First-principles data

Formula & Space group & System & Theory & Remark & Work function [eV] & experiment \\
\hline
(11$\bar{2}$0)-oriented ordered Ta$_{0.5}$Nb$_{0.5}$C surface & P$\bar{6}$m2 & film thickness 9.0 Å & r²SCAN & - & 3.92 & - \\
(100)-oriented MnP-type WP surface & - & film thickness 8.5 Å & PBEsol & - & 5.00 & - \\
CuO & - & (101)-oriented film, ≈8-Å-thick layer & PBE+D3(BJ) & - & 5.53 & - \\
MoTiTe$_4$ & - & Bi at the Ti position (BiTi) in a sheet, 16.7% Bi-doped & optB86b-vdW & - & 5.02 & - \\
Sn$_4$Cu & - & (110)-oriented film, t ≈ 8 Å, outermost Sn atoms replaced with Al & PBE & - & 3.97 & - \\
(110)-oriented Pd surface & Fm$\bar{3}$m & film thickness 6.8 Å & optB88-vdW & - & 5.02 & work function 5.07 eV (single crystal, (110) face, recommended from several methods) \\
(110)-oriented Cu surface & Fm$\bar{3}$m & film thickness 7.5 Å & WC & - & 4.54 & work function 4.48 eV (single crystal, (110) face, photoelectric yield) \\
Mo3CrN4 & P-3m1 & (10-10) surface, 7.4 Å film & PBE & doubtful & 4.68 & - \\
(010)-oriented WNb$_2$TaO$_8$ surface & Cmm2 & film thickness 7.0 Å & PBE & - & 4.74 & - \\
CV2 & P-3m1 & (11-20) surface, 5.7 Å film & PBEsol & - & 3.81 & - \\
AuLa & - & (110)-oriented film, t ≈ 10 Å, outermost La atoms replaced with Sc & PBE & - & 3.08 & - \\
(010)-oriented MoHfAs$_2$ surface & Imm2 & film thickness 7.1 Å & PBE & - & 4.39 & - \\